Crystal & Symmetry & System & measured & Theory & Remark & Calculated VBM–CBM gap [eV] \\
\hline
monoclinic Al6As2PSb3 & Cm & (010)-oriented surface, 18.7 Å thick film & - & HSE06 & - & 1.06 \\
monoclinic ordered SiAs0.5P0.5 & Cm & freestanding sheet, layer count 1 & - & vdW-DF-cx & - & 1.70 \\
2H-GaP & - & (11-20)-oriented surface, 15.3 Å thick film & GaP (P63mc): band gap 2.19 eV (nanostructure, film, 10 K, photoluminescence excitation) & optB88-vdW & - & 1.39 \\
orthorhombic ordered Ge0.5Si0.5O2 & Cmmm & (100)-oriented surface, 6.1 Å thick film & - & PW91 & - & 3.07 \\
monoclinic STeW & Cm & freestanding sheet, layer count 1 & - & optB88-vdW & - & 1.52 \\
SnGe3 & P3m1 & (11-20) surface, 8.4 Å film, hydrogen-capped & - & LDA & - & 1.22 \\
rhombohedral CrNaSe2 & R-3m & - & - & HSE06 & - & 1.43 \\
monoclinic Cd3Mg3S4Se8Zn6 & Cm & - & - & PBE0@PBE & - & 2.95 \\
CdCl2 & P-4m2 & sheet, 3 layers & bulk CdCl2 (R-3m): band gap 6.4 eV (single crystal, near-normal-incidence reflectance) & LDA & - & 3.01 \\
rhombohedral CoPd & R-3m & (10-10)-oriented surface, 5.3 Å thick film & bulk Pd0.5Co0.5 (alloy): band gap 0 eV (metallic, no gap) & PBE & - & 0.00 \\
PtPd5Si3 & Amm2 & - & - & PBEsol & - & 0.00 \\
LiCuS & P42/mmc & (101) surface, 12.7 Å film & LiCuS (phase not stated): optical gap 2.5 eV (forbidden direct transition assumed, sputtered film, optical transmission and reflection) & r²SCAN & - & 1.26 \\
alpha-O3Rh2 & - & (0001)-oriented surface, 9.3 Å thick film & bulk O3Rh2 (corundum, R-3c): optical gap 1.22 eV (298 K, indirect, reflectance) & HSE06@PBE & - & 1.65 \\
anhydrite (CaO4S) & - & (001)-oriented surface, 7.0 Å thick film & - & r²SCAN & - & 6.27 \\
TiMo & Cmmm & (010) surface, 11.6 Å film & - & r²SCAN & - & 0.00 \\
orthorhombic ordered PbS0.2Se0.8 & Immm & - & - & PBEsol & - & 0.34 \\
tetragonal HfTe8W & P422 & (100)-oriented surface, 13.2 Å thick film & - & PBE & - & 0.00 \\
monoclinic AsGa3NP & Cm & (010)-oriented surface, 5.5 Å thick film & - & PBEsol & - & 0.63 \\
tetragonal O4TiW & P-421m & (001)-oriented surface, 11.6 Å thick film & - & LDA & - & 0.00 \\
Ti2N2S & Cmc21 & - & - & PBEsol+U & - & 1.37 \\
cristobalite-type GeO2 & P41212 & - & GeO2 (rutile, P42/mnm): band gap 4.68 eV (10 K, optical absorption) & HSE06+D3(BJ) & - & 5.45 \\
tetragonal scheelite BiVO4 & I41/a & (001) surface, 5.8 Å film & - & r²SCAN & - & 2.98 \\
rhombohedral BiSbTe3 & R3m & freestanding sheet, 3 monolayers & - & HSE06@PBE & - & 0.56 \\
trigonal As3BGa2 & P3m1 & (11-20)-oriented surface, 5.8 Å thick film & - & PBEsol & doubtful: the gap is so narrow that the bands may be crossed or inverted & 0.03 \\